Simulation summary

We ran PBE+D3(BJ) on SnZnO2 (P4mm) (at 0.5 GPa) and found that its change in volume is -2.245 %.
We ran MACE-MPA-0 (machine-learned potential) on CuSn5O6 (Cm) (remark: without LO-TO splitting) and found that its highest zone-center phonon frequency is 451 cm-1.
When HAlO2 (Pa-3) (started as Pa-3) is calculated with DFT-PBEsol (remark: doubtful), the lowest optical phonon at the zone centre (negative if imaginary) is 164.8 cm⁻¹.
When N₆TiW₅ (C2/m) is calculated with DFT-PBE, the formation energy is -0.41 eV/atom.
When MnNiTe₄Zn₂ (Pmm2) is calculated with PET-OMat-S (machine-learned potential), the formation energy is -0.23 eV/atom.
When Ag₂GeO₆Rb₂Si (C2) is calculated with DFT-PBEsol, the density is 4.920 g/cm³, the mean distance to the nearest neighbour is 1.939 Å, the lattice constant a is 6.162 Å, the lattice constant b is 12.36 Å, the lattice constant c is 5.224 Å and the β of the conventional cell is 98.06 °.
We ran PET-OMat-S (machine-learned potential) on AuCuSb (P4/nmm) and found that its highest zone-centre vibration of the computed cell is 158.6 cm⁻¹.
We ran DFT-PBEsol on CdMnTe₂ (Pmmm) (shear strain of +2.4% between the [010] and [100] directions) (remark: doubtful) and found that its density of states within about 0.4 eV of the Fermi level is 0.235 states/eV per atom.
When Sr2BiTaO6 (Pmm2) is calculated with r2SCAN+rVV10 (remark: doubtful), the hole mass (harmonic mean over directions) is 1.123 m_e.
We ran DFT-PBE on Co₂NiRuSi₈ (R3m) (-2% uniaxial strain parallel to [11̄00]) and found that its volume is 13.4 Å³/atom.
We ran PW91 on a two-dimensional crystal of MoSe₂ (under an in-plane biaxial strain of +0.5%) and found that its computed band gap is 1.53 eV.
When rock-salt ClNa (Fm3̄m) is calculated with PET-OMAD-S (machine-learned potential), the longitudinal speed of sound in a polycrystal is 4.558 km/s, the transverse speed of sound in a polycrystal is 2.641 km/s and the elastic Debye temperature is 311.1 K. In the lab, it shows a longitudinal speed of sound of 4.536 km/s (295 K, Voigt-Reuss-Hill average of measured elastic constants), a transverse speed of sound of 2.5 km/s (halite) and a Debye temperature of 281 K (298 K, calorimetric, room temperature fit).
We ran rVV10 on GeO₂Pb (P4/nmm) and found that its lattice constant a is 3.856 Å, its lattice constant c is 9.738 Å, its density is 7.153 g/cm³ and its mean distance to the nearest neighbour is 2.202 Å.
When CFeRuS (Pmn2₁) is calculated with DFT-PBE (remark: doubtful: it includes the strain energy of another functional's geometry), the formation energy is 0.30 eV/atom.
We ran PET-OMat-S (machine-learned potential) on Al₃GaIn₂N₆ (Cm) (biaxially strained by +1.5% in the (001) plane, cell otherwise fixed) and found that its energy relative to the unstrained cell is 6.329 meV/atom and its mean in-plane stress, positive in tension is 5.234 GPa.
When Li3Ag (Fm-3m) is calculated with DFT-r2SCAN, the volume is 16.8 Å³/atom.
We ran rSCAN on O₃RuSr (Cmcm) (remark: doubtful: the k-mesh, or the interpolation on it, may be too coarse) and found that its density of states at the Fermi level is 0.381 states/eV per atom.
When CuScO2 (P4/mmm) is calculated with PBEsol+U, the density of states within about 0.2 eV of the Fermi level is 0.267 states/eV per atom and the mean Fermi velocity is 5.290 10⁵ m/s.
When Al₂LaO₆Y (Fm3̄m) is calculated with DFT-PBEsol, the hole mass (harmonic mean over directions) is 0.783 m_e, the shear modulus (Hill average) is 144.2 GPa, the Young's modulus (Hill average) is 352.8 GPa, the elastic constant C11 is 381.9 GPa and the elastic constant C12 is 127.5 GPa.
We ran DFT (LDA) on Al₂Co (Cmmm) and found that its elastic Debye temperature is 519.2 K.
When CoHfNiSi₂ (F222) (F222 site ordering) is calculated with SevenNet-0 (machine-learned potential), the shear modulus (Hill average) is 45.47 GPa, the Young's modulus (Hill average) is 125.6 GPa, the highest zone-centre vibration of the computed cell is 492.0 cm⁻¹ and the energy relative to the I-4m2 order is -3.332 meV/atom.
When hcp Ru (P6₃/mmc) (biaxially strained by -1.6% in the (101̄0) plane) is calculated with PET-OMat-S (machine-learned potential), the lowest optical phonon at the zone centre (negative if imaginary) is 201.0 cm⁻¹.
We ran DFT-PBEsol on Mo3Ru6Co (P3m1) and found that its lattice constant a is 2.709 Å, its lattice constant c is 21.56 Å, its density is 11.55 g/cm³, its mean distance to the nearest neighbour is 2.616 Å, its shortest distance from Co to its first shell of neighbours is 2.517 Å and its longest distance from Co to its first shell of neighbours is 2.709 Å.
When Mn5FeSn2 (Amm2) (at 5 GPa) is calculated with DFT-PBE, the net magnetic moment is 1.21 μB/atom.